DFT results

When YAlN₂ (R3̄m) is calculated with PET-MAD-S 1.6 (machine-learned potential), the formation energy is -1.5 eV/atom. We ran PBE on In₂ZrN₂S₂ (P6̄m2) (under 4 GPa) and found that its change in volume is -3.383 %. We ran PBE on Hg₄ZnS₅ (R3m) (-2.4% (101̄0) biaxial strain) and found that its energy relative to the unstrained cell is 7.123 meV/atom and its mean in-plane stress, positive in tension is -1.868 GPa. When 4H-Ag (P63/mmc symmetry prior to optimization) is calculated with EAM (force field), the shear modulus (Hill average) is 29.79 GPa, the Young's modulus (Hill average) is 81.59 GPa, the energy relative to the fcc structure is 0.74 meV/atom, the Poisson's ratio (Hill average) is 0.369, the longitudinal speed of sound in a polycrystal is 3.712 km/s and the transverse speed of sound in a polycrystal is 1.689 km/s. In experiments on Ag (Fm-3m), the shear modulus is 30.3 GPa (293 K, isotropic aggregate), the longitudinal speed of sound is 3.83 km/s and the transverse speed of sound is 1.6 km/s (0.99 fine). In experiments on Ag (fcc, Fm-3m), the Young's modulus is 83 GPa. In experiments on Ag (phase not stated), the Poisson's ratio is 0.37 (drawn, annealed). When InY₂AlN₄ (P4̄m2) ([100] axis strained uniaxially by +0.5%) is calculated with SevenNet-l3i5+D3(BJ) (machine-learned potential), the volume is 15 Å³/atom. When Ge₃N₄ (P31c) (under 8 GPa) is calculated with PBEsol (remark: without LO-TO splitting), the highest zone-center phonon is 919 cm-1. In the lab, Ge3N4 (Fd-3m) at ambient pressure shows a highest zone-centre phonon of 854 cm⁻¹ (polycrystal, Raman). When BiSbSe₃ (R3m) ((0001) biaxial strain, ε_∥ = +1%, ε_⊥ = 0) is calculated with PET-OMAD-S+D3(BJ) (machine-learned potential), the lowest optical phonon at the zone centre (negative if imaginary) is 48.89 cm⁻¹. We ran PBE+D3(BJ) on Ta4MoS8 (P-3m1) (+2.25% uniaxial strain along [0001]) and found that its volume is 18 Å³/atom. We ran PBE0+D4 on alpha-quartz SiO₂ (P3₂21) and found that its computed smallest direct gap is 8.711 eV. Experimentally, SiO2 (P42/mnm) has an optical gap of 8.75 eV (single crystal, 290 K, optical absorption threshold). We ran PBE on MoO₂Br₂ (Cc) (+3% shear, axes [001] and [010]) and found that its computed smallest direct gap is 1.081 eV. We ran CHGNet 0.3.0 (machine-learned potential) on tetragonal Ruddlesden-Popper Sr₃Hf₂O₇ and found that its volume is 15 Å³/atom. We ran PBE on Cu₂InAlO₄ (Imm2) (-0.5% (100) biaxial strain) and found that its electron effective mass is 0.53 m_e.